Calculated properties

tetragonal BaAl4 (I4/mmm, No. 139), -1.5% uniaxial deformation along [001]
functional: r²SCAN
volume: 23 Å³/atom

orthorhombic AlB6N7 (Fmm2, No. 42), P = 1 GPa
functional: PBE+D3(BJ)
volume: 9 Å³/atom

tetragonal perovskite SrRuO3 (I4/mcm, No. 140), ε_biax = -0.5% in the (001) plane
functional: GGA-PBEsol
volume: 12 Å³/atom
observed: unstrained SrRuO3 (Pnma): volume 12.08 Å³/atom (diffraction)

CdZn4Te5 (I-4m2)
functional: MACE-MPA-0 (machine-learned potential)
volume: 31 Å³/atom

tetragonal RuRhAg2 (P4/mmm, No. 123)
functional: GGA-PBE
volume: 16 Å³/atom

Ni (Im-3m)
functional: GGA-PBE
volume: 11 Å³/atom
observed: Ni (Fm-3m): volume 10.94 Å³/atom (293 K, diffraction)

monoclinic Mg2Zn2Se3Te (Pm, No. 6)
functional: GGA-PBEsol
volume: 26 Å³/atom

rhombohedral ZrTi6N7 (R-3m, No. 166), P = 10 GPa
functional: GFN1-xTB (tight binding)
volume: 9 Å³/atom

h-BN, +1% uniaxial deformation along [1-100]
functional: LDA
volume: 9 Å³/atom
observed: unstrained BN (P63/mmc): volume 9.04 Å³/atom (diffraction)

rhombohedral NaCoO2 (R3m, No. 160)
functional: GGA-PBEsol
volume: 9 Å³/atom

Ti2Nb2CN3 (Pmmm)
functional: PET-OMAD-S (machine-learned potential)
volume: 10 Å³/atom

hexagonal W3MoS8 (P-6m2, No. 187)
functional: PBE+D3(BJ)
volume: 17 Å³/atom

Y2GaAlO6 (P-6m2)
functional: GGA-PBEsol
volume: 12 Å³/atom

tetragonal Ag3Au5 (I4/mmm, No. 139), ε_biax = +1% in the (110) plane
functional: GGA-PBEsol
volume: 17 Å³/atom

MnCoPd3Pt3 (Pmm2)
functional: MACE-MPA-0 (machine-learned potential)
volume: 15 Å³/atom

La2Y2N3F3 (Pm), -1.6% uniaxial strain along [001]
functional: GGA-PBE
volume: 17 Å³/atom

SrZnSn2O6 (P4/mmm)
functional: GGA-PBE
volume: 13 Å³/atom

orthorhombic Ru7Co (Amm2, No. 38), -0.5% uniaxial deformation along [001]
functional: GFN1-xTB (tight binding)
volume: 14 Å³/atom

orthorhombic MgFeF4 (Cmmm, No. 65), -2.25% uniaxial deformation along [001]
functional: rSCAN
volume: 11 Å³/atom

trigonal In5ScN6 (P31m, No. 157)
functional: GFN1-xTB (tight binding)
volume: 15 Å³/atom

MgHgCu3S5 (R3m)
functional: PET-OMat-S (machine-learned potential)
volume: 20 Å³/atom

cubic perovskite BaRuO3
functional: GGA-PBEsol
volume: 13 Å³/atom
observed: BaRuO3 (R-3m): volume 13.78 Å³/atom (diffraction)

hcp Al (P63/mmc)
functional: EAM (force field)
volume: 17 Å³/atom
observed: Al (Fm-3m): volume 16.60 Å³/atom (diffraction)

Sb2OSe2 (P4/nmm)
functional: PBE+D3(BJ)
volume: 22 Å³/atom

spinel CdIn2Se4
functional: r²SCAN
volume: 27 Å³/atom

rhombohedral GeSi5C2 (R3m, No. 160), ε_biax = -1% in the (0001) plane
functional: GFN1-xTB (tight binding)
remark: doubtful: it relaxed to a cell whose proportions differ from the given one's by over 8%
volume: 16 Å³/atom

orthorhombic CsCdClI2 (Pmmm, No. 47), ε_biax = +1% in the (010) plane
functional: PET-MAD-S 1.6 (machine-learned potential)
volume: 38 Å³/atom

monoclinic Mn2STe (Pm, No. 6), +1.5% uniaxial deformation along [100]
functional: PET-OMat-S (machine-learned potential)
remark: doubtful: it relaxed to a cell whose proportions differ from the given one's by over 8%
volume: 26 Å³/atom

monoclinic SiGe (Cm, No. 8), ε_biax = -1.6% in the (010) plane
functional: Tersoff (force field)
volume: 21 Å³/atom

orthorhombic Ga3AlP2As2 (I2_12_12_1, No. 24)
functional: GGA-PBEsol
volume: 22 Å³/atom

W2Mo2S7Se (Cm)
functional: PBE+D3(BJ)
volume: 18 Å³/atom

tetragonal YSi2TaO8 (I-4, No. 82)
functional: GGA-PBE
volume: 10 Å³/atom